First-principles data

PET-MAD-S 1.6+D3(BJ) (machine-learned potential) predicts that Zn7S5Se2 in I-4m2 has a softest optical mode frequency at q = 0 (negative if unstable) of 48.59 cm^-1. PBE+D3 predicts that a two-dimensional crystal of BiTeCl (+1.6% uniaxial strain along a shortest lattice vector) (remark: doubtful) has an electron affinity (EA) of 4.23 eV. PBE+D3 predicts that 4H-SnS2 (-0.8% biaxial strain in the (0001) plane) has an energy relative to the unstrained structure of 1.350 meV atom⁻¹ and a half-trace of the in-plane stress tensor (compression negative) of -1.175 GPa. revPBE predicts that CdCrTe2 (cadmium chromium telluride) in R3m has a magnetization M of 1.00 μB/atom. DFT-PBEsol predicts that Ge3Si3N8 in C2 (-2% uniaxial strain along [001]) (remark: doubtful) has a hole eff. mass (directional harmonic avg.) of 1.335 m_e. DFT-PBEsol predicts that CoNiSi4 in C2/m has an a-axis length of 12.51 Å, a unit-cell parameter b of 3.770 Å, a unit cell dimension c of 6.536 Å, a density of 5.035 g/cm3, a mean NN distance of 2.293 Å and a lattice angle β of the conventional cell of 100.1 degrees. DFT-PBEsol gives Ga3AlPAs3 in R3m (+2% biaxial strain in the (0001) plane) a conduction-band effective mass of 0.05 m_e. MACE-MPA-0 (machine-learned potential) predicts that BeZn2 in Amm2 (+1% biaxial strain in the (100) plane, other dimensions held) has an energy relative to the unstrained structure of 1.308 meV atom⁻¹ and a half-trace of the in-plane stress tensor (compression negative) of 1.649 GPa. MACE-MPA-0 (machine-learned potential) predicts that InScO3 (indium scandium oxide) in P63/mmc has a volume of 13.2 Å³ per atom. r²SCAN+rVV10 gives HfMoSe4 (hafnium molybdenum selenide) in P-3m1 (+1.5% biaxial strain in the (0001) plane) a density of states within about 0.4 eV of the Fermi energy of 0.145 states/eV per atom. DFT-HSE06 gives a two-dimensional crystal of GaSBr an electron affinity (EA) of 4.49 eV. DFT-PBEsol gives ZrNi4Ag in F-43m a ΔEf of -0.38 eV atom⁻¹. DFT-PBEsol gives MgSiO3 in R3c (-1.6% uniaxial strain along [1-100]) an average strain perpendicular to the loading direction of 0.419 %. PBE+U gives Cr6ReO12 (chromium rhenium oxide) in R-3 a magnetization M of 1.00 μB/atom. DFT-r2SCAN predicts that SnSi2 (tin silicide) in I4/mmm (at 3 GPa) has a density of states within about 0.2 eV of the Fermi energy of 0.422 states/eV per atom and an average vF of 13.57 10⁵ m/s. SCAN gives NaAlTe2 in I4/mcm (+1.5% uniaxial strain along [100]) (remark: doubtful) a hole eff. mass (directional harmonic avg.) of 0.524 m_e. DFT-r2SCAN predicts that Si3Ge2Sn in P3m1 (+1% biaxial strain in the (0001) plane) (remark: without LO-TO splitting) has a highest optical phonon frequency at Γ of 468 cm^-1. DFT-PBEsol predicts that In2Ga2PAs3 in R3m has a volume of 24.7 Å³ per atom. DFT-PBE gives spinel ZnCr2Se4 (-0.8% uniaxial strain along [111]) a largest local magnetic moment (spin contribution) of 2.845 μB, an energy relative to the unstrained structure of 0.464 meV atom⁻¹ and a uniaxial stress σ (positive in tension) of -0.725 GPa. Measurements on unstrained ZnCr2Se4 (Fd-3m) find an ordered moment of 3 μB (for Cr, 4.2 K). DFT-PBEsol gives Th2InH4 (thorium indium hydride) in I4/mcm (remark: without LO-TO splitting) a highest optical phonon frequency at Γ of 1281 cm^-1. DFT-PBEsol gives defect chalcopyrite HgGa2Se4 (+1.5% uniaxial strain along [001]) an a-axis length of 5.694 Å, a unit cell dimension c of 10.97 Å, a density of 6.121 g/cm3, a mean NN distance of 2.459 Å, a minimum first-shell coordination distance d_min of Ga of 2.426 Å and a first-shell Ga bond distance (max.) of 2.434 Å. Experimentally, unstrained HgGa2Se4 (defect chalcopyrite, I-4) has a = 5.715, c = 10.78 Å (298 K) and a density of 6.18 g/cm³. DFT-PBE gives Al4TeSeS2 in Fmm2 a density of states within about 0.2 eV of the Fermi energy of 0.104 states/eV per atom. PET-OMat-S (machine-learned potential) predicts that In2GaAl3N6 (indium gallium aluminum nitride) in Cm (remark: without LO-TO splitting) has a highest optical phonon frequency at Γ of 741 cm^-1. PET-OMat-S (machine-learned potential) predicts that CuZnS2 (copper zinc sulfide) in P-4m2 has a volume of 18.9 Å³ per atom. DFT-PBE gives Ag2PdSn in Pm (+2% biaxial strain in the (001) plane) a density of states within about 0.2 eV of the Fermi energy of 0.400 states/eV per atom, an energy relative to the unstrained structure of 5.372 meV atom⁻¹ and a half-trace of the in-plane stress tensor (compression negative) of 2.370 GPa. DFT-r2SCAN predicts that thenardite (Na2SO4) has a conduction-band effective mass of 0.53 m_e. DFT-PBEsol predicts that InSbOF5 in C2/m has a minimum first-shell coordination distance d_min of F of 1.908 Å and a first-shell F bond distance (max.) of 2.208 Å. PET-OMAD-S+D3(BJ) (machine-learned potential) gives B5P2As2Sb in I-4m2 a C44 of 124.9 GPa, a polycrystalline Poisson's ratio ν (Hill average) of 0.200, a Vickers hardness (empirical model) of 16.08 GPa, a vL (polycrystal) of 7.632 km/s, a polycrystalline shear wave velocity of 4.673 km/s and a Debye characteristic temperature from elastic data of 649.9 K. PW91 predicts that a sheet of HgPSe2S has an electron affinity (EA) of 4.45 eV. RPBE gives PbSe (lead selenide) in F-43m a volume of 42.7 Å³ per atom. Experiment gives PbSe (Fm-3m) a volume of 28.67 Å³/atom (298 K, diffraction). DFT-r2SCAN predicts that Sn2SiGeO8 in Imm2 has an a-axis length of 6.423 Å, a unit-cell parameter b of 6.459 Å, a unit cell dimension c of 5.992 Å, a density of 6.227 g/cm3 and a mean NN distance of 1.858 Å. DFT-PBE gives ordered Ni2Ge0.5Si0.5 in P-6m2 (at 2.5 GPa) a volume of 11.4 Å³ per atom.